Computed values

| compound | space group | functional | remark | result | experiment |
|---|---|---|---|---|---|
| B20 AuBe | - | HSE06 | doubtful: the k-mesh, or the interpolation on it, may be too coarse | density of states within about 0.2 eV of the Fermi level 0.205 states/eV per atom | - |
| ZrNbSi2 | P21/m | PBEsol | - | density of states within about 0.2 eV of the Fermi level 0.470 states/eV per atom; shear modulus (Hill average) 101.8 GPa; Young's modulus (Hill average) 255.3 GPa; Poisson's ratio (Hill average) 0.254; longitudinal speed of sound in a polycrystal 7.069 km/s; transverse speed of sound in a polycrystal 4.061 km/s | - |
| TiRuAl4 | Cmmm, no. 65 | PBEsol | - | bulk modulus 109 GPa | - |
| WCo | P4/mmm, no. 123 | PBEsol+DMFT | - | largest lasting moment of a d shell in the paramagnet 0.157 μB; largest instantaneous moment of a d shell 1.469 μB; mass enhancement of the quasiparticles 1.277 | - |
| Cu2ZnSiS4 | Pc | HSE06 | - | volume 18.4 Å³ per atom | Cu2ZnSiS4 (Pmn21): volume 18.26 Å³/atom (296 K, diffraction) |
| NbW2Si6 | C222 | N12 | - | volume 13.7 Å³ per atom | - |
| TaHfVN3 | P-6, no. 174 | r2SCAN | - | phonon-limited resistivity at 300 K 53.3 μΩ cm | - |
| Nb4VRu | P4/mmm | PBEsol | - | density of states within about 0.2 eV of the Fermi level 0.890 states/eV per atom; shear modulus (Hill average) 53.00 GPa; Young's modulus (Hill average) 146.6 GPa; elastic constant C11 298.2 GPa; elastic constant C12 181.1 GPa; elastic constant C13 151.5 GPa | - |
| Ba2FeAuN | P4/mmm, no. 123 | r²SCAN+rVV10 | - | magnetic moment 0.50 μB per atom | - |
| MgCdHgSe3 | Imm2, no. 44 | r2SCAN | - | formation energy -0.82 eV per atom | - |
| Ca2Cu3 | Immm, no. 71 | PBEsol | - | bulk modulus 58 GPa | - |
| ZnAl2SnSb4 | I-42m, no. 121 | DD-r²SCANH | - | calculated smallest direct gap 1.159 eV | - |